Calculated properties

crystal; symmetry; system; measured; method; calculated E_gap [eV]
In2SeS; No. 156; 2D form, 1 layer; -; vdW-DF-C09; 1.8
zircon-type YAsO4; I41/amd; -; -; HSE06@PBE; 5.8
Tl3AsSeS2; No. 8; -; -; HSE06@PBE; 1.3
VNb; No. 65; -; -; LDA (VWN); 0.0
Hf3ScN; No. 63; -; -; revTPSS; 0.0
(0 1 0)-oriented GaScN2 surface; No. 59; 9.0 Å film; -; revTPSS; 1.6
PtS2; -; 2D form; -; DFT-PBEsol; 1.8
Ni3Co2Si10; No. 71; -; -; DFT (LDA); 0.0
AuPd; -; (11-20) slab, about 8 Å thick, with Ag for the outermost Au; -; HSEsol; 0.0
(11-20)-oriented AlGaIn3As5 surface; No. 160; 6.3 Å film; -; DFT-PBEsol; 0.4
SnPb3SSe2Te; Pmmm; -; -; DFT-PBEsol; 0.0
AlSe; No. 12; 2D form, 4 layers; -; PBE0@PBE; 2.7
MgCl2; No. 51; -; MgCl2 (R-3m): band gap = 7.5 eV (estimated from Cl K X-ray emission and absorption spectra); GLLB-SC; 8.1
(0 1 0)-oriented Sr3As4 surface; No. 43; 13.3 Å film; -; HSE06@PBE; 1.2
(0 1 0)-oriented KNO3 phase IV surface; -; 7.9 Å film; -; DFT-HSE06; 4.5
AlBN2; P3m1; -; -; HSE06@PBE; 5.5
(1 1 0)-oriented cubic AlAs surface; -; 4.1 Å film; bulk AlAs (F-43m): band gap = 2.16 eV (298 K); PBE+D4; 2.0
NbTaLiKO6; No. 5; -; -; DFT-HSE06; 5.4
HgGeBr5Cl; -; 2D form; -; DFT-PBEsol; 1.5
(11-20)-oriented AlInPSb surface; No. 156; 8.5 Å film; -; DFT-PBE; 0.9
hcp Mg; -; -; band gap = 0 eV (a metal, no gap); vdW-DF-C09; 0.0
(0 0 1)-oriented monoclinic ZrO2 surface; No. 14; 7.8 Å film; bulk ZrO2 (P21/c): band gap = 5.5 eV; RPBE; 3.9
(3 1 1)-oriented SrH2 surface; No. 225; 10.6 Å film; -; HSE06@PBE; 2.8
SnSi3; No. 12; -; -; GW (G0W0 from PBE); 0.6